{"formula": "trigonal ordered Nb0.5Ta0.5N", "sg": "P-3m1, #164", "case": "fixed HfTaN2 cell", "xc": "DFT (PBE)", "remark": "doubtful: the average over energy may be far from the value at the Fermi level itself, and can even change the other way", "density of states within about 0.2 eV of the Fermi level [states/eV per atom]": 0.363}
{"formula": "tetragonal RuNiGeSi", "sg": "P4mm, #99", "xc": "MACE-MPA-0 (machine-learned potential)", "elastic constant C44 [GPa]": 23.35, "Poisson's ratio (Hill average)": 0.403, "longitudinal speed of sound in a polycrystal [km/s]": 5.253, "transverse speed of sound in a polycrystal [km/s]": 2.120, "elastic Debye temperature [K]": 306.7}
{"formula": "PbBe2Ge2", "sg": "P4/nmm", "case": "+3% uniaxial strain along [100]", "xc": "PET-OMAD-S (machine-learned potential)", "energy relative to the unstrained cell [meV/atom]": 2.691, "uniaxial stress, positive in tension [GPa]": 1.655}
{"formula": "monoclinic cesium dihydrogen phosphate", "sg": "P21/m, #11", "case": "uniaxial strain ε = -1.5% along [001]", "xc": "PET-MAD-S 1.6 (machine-learned potential)", "volume [Å³/atom]": 14.4, "lab value": "unstrained CsH2PO4 (P21/m): volume 14.67 Å³/atom (diffraction)"}